DFT results

Crystal; Symmetry; Functional; Remark; Result; observed
BaFeO3; C2/c; r2SCAN+U; -; "largest atomic moment 3.22 μB; magnetisation 0.00 T; lead of parallel spins over the best other order -96 meV per magnetic atom"; BaFeO3 (cubic perovskite, Pm-3m): saturation moment per atom = 0.7 μB (powder, in a saturating field, magnetisation)
LiMgFeF6; P-31c; r²SCAN; -; "largest atomic moment 4.07 μB; magnetisation 0.00 T; lead of parallel spins over the best other order -2.8 meV per magnetic atom"; -
Rb6Fe2O5; Cm; r²SCAN; -; "largest atomic moment 3.13 μB; magnetisation 0.00 T; lead of parallel spins over the best other order -96 meV per magnetic atom"; -
Na5MnS4; P-42m; r²SCAN; -; "largest atomic moment 3.92 μB; magnetisation 0.20 T; size of the spin polarisation at Fermi level 100 %; lead of parallel spins over the best other order 35 meV per magnetic atom"; -
UPdAs; C2/m; r²SCAN; -; "largest atomic moment 2.61 μB; size of the spin polarisation at Fermi level 99 %"; -
HgCrF6; R-3; PBE; -; "largest atomic moment 1.57 μB; magnetisation 0.00 T; lead of parallel spins over the best other order -1 meV per magnetic atom"; -
UON; P42/mmc; r²SCAN; -; "largest atomic moment 0.98 μB; magnetisation 0.31 T; lead of parallel spins over the best other order 6 meV per magnetic atom"; -
Ca2Co2Si; C2/c; r²SCAN; -; "largest atomic moment 1.35 μB; magnetisation 0.00 T; size of the spin polarisation at Fermi level 0.0 %; lead of parallel spins over the best other order -55 meV per magnetic atom"; -
BaCr2P2; I4/mmm; PBE; -; "largest atomic moment 1.72 μB; magnetisation 0.00 T; size of the spin polarisation at Fermi level 0.0 %; lead of parallel spins over the best other order -57 meV per magnetic atom"; -
V2FeNiP2; Pmc21; r²SCAN; -; "largest atomic moment 1.10 μB; magnetisation 0.00 T; size of the spin polarisation at Fermi level 0.0 %; lead of parallel spins over the best other order -10 meV per magnetic atom"; -
CuCoF6; C2/m; r2SCAN+U; -; "largest atomic moment 3.08 μB; magnetisation 0.00 T; lead of parallel spins over the best other order -195 meV per magnetic atom"; -
Ba2RuP; P4/nmm; r²SCAN; -; "largest atomic moment 0.10 μB; magnetisation 0.04 T; size of the spin polarisation at Fermi level 13 %; lead of parallel spins over the best other order 43 meV per magnetic atom"; -
NiCr3O6; R3; r2SCAN+rVV10; -; "largest atomic moment 2.22 μB; magnetisation 0.00 T"; -
CuMn3Cr4O12; Imm2; r²SCAN; the magnetic order is undecided; "largest atomic moment 3.31 μB; magnetisation 1.31 T; size of the spin polarisation at Fermi level 100 %; lead of parallel spins over the best other order 2 meV per magnetic atom"; -
K3Cu2Mn2F12; C2/m; r²SCAN; -; "largest atomic moment 3.80 μB; magnetisation 0.31 T; size of the spin polarisation at Fermi level 100 %; lead of parallel spins over the best other order 7.5 meV per magnetic atom"; -
MnMoO4; F-43m; r2SCAN+U; -; "largest atomic moment 4.01 μB; magnetisation 0.00 T; lead of parallel spins over the best other order -9.2 meV per magnetic atom"; -
PbFeF7; P21; r2SCAN+U; -; "largest atomic moment 4.06 μB; magnetisation 0.00 T; lead of parallel spins over the best other order -20 meV per magnetic atom"; -
Na2CuMnF6; P21/c; r2SCAN+U; -; "largest atomic moment 4.09 μB; magnetisation 0.39 T; lead of parallel spins over the best other order -79 meV per magnetic atom"; -
MnCoGe; P-62m; r²SCAN; -; "largest atomic moment 3.55 μB; magnetisation 1.39 T; size of the spin polarisation at Fermi level 58 %; lead of parallel spins over the best other order 112 meV per magnetic atom"; "MnCoGe (TiNiSi type, Pnma): saturation moment per atom = 1.38 μB; MnCoGe (hexagonal Ni2In-type, P63/mmc): ordered moment = 2.4 μB (for Mn, NMR)"
CoFeCrS4; P4122; r²SCAN; -; "largest atomic moment 3.69 μB; magnetisation 0.47 T; size of the spin polarisation at Fermi level 9 %; lead of parallel spins over the best other order -103 meV per magnetic atom"; -
Ba4CrOsTc2O12; P4/mmm; r2SCAN+U; -; "largest atomic moment 2.34 μB; magnetisation 0.00 T"; -
NiCr2O6; P42/mnm; r2SCAN+U; -; "largest atomic moment 1.53 μB; magnetisation 0.55 T; size of the spin polarisation at Fermi level 100 %"; -
LiCuO2; R-3m; PBEsol; -; "largest atomic moment 0.91 μB; magnetisation 0.00 T; lead of parallel spins over the best other order -29 meV per magnetic atom"; -
CuFe4VO8; C2/m; r2SCAN+U; -; "largest atomic moment 3.75 μB; magnetisation 0.16 T; size of the spin polarisation at Fermi level 100 %; lead of parallel spins over the best other order -152 meV per magnetic atom"; -
LiCuFe2S4; Pmn21; r²SCAN; -; "largest atomic moment 3.40 μB; magnetisation 0.00 T; lead of parallel spins over the best other order -469 meV per magnetic atom"; -
ZrFe4Co6Au; P4/mmm; PBE; -; "largest atomic moment 2.86 μB; magnetisation 1.48 T; size of the spin polarisation at Fermi level 19 %; lead of parallel spins over the best other order 115 meV per magnetic atom"; -
CuSc2TiO6; P21/c; r2SCAN+U; -; "largest atomic moment 0.56 μB; magnetisation 0.00 T; lead of parallel spins over the best other order -118 meV per magnetic atom"; -
CaCu5-type ThFe5; -; PBE; -; "largest atomic moment 2.19 μB; magnetisation 1.32 T; size of the spin polarisation at Fermi level 4 %; lead of parallel spins over the best other order 73 meV per magnetic atom"; -
Li3Fe3GeAs2; P-62m; r²SCAN; -; "largest atomic moment 2.72 μB; magnetisation 0.00 T; size of the spin polarisation at Fermi level 0.0 %; lead of parallel spins over the best other order -156.8 meV per magnetic atom"; -
Cr3GeN; P-421m; PBE; -; "largest atomic moment 1.25 μB; magnetisation 0.12 T; size of the spin polarisation at Fermi level 6 %"; -
ScMnFe; Imma; r²SCAN; -; "largest atomic moment 3.19 μB; magnetisation 0.00 T; size of the spin polarisation at Fermi level 0.0 %; lead of parallel spins over the best other order -64 meV per magnetic atom"; -
Gd(OH)S; P21/m; r2SCAN+rVV10; -; "largest atomic moment 6.89 μB; magnetisation 0.00 T; lead of parallel spins over the best other order -3 meV per magnetic atom"; -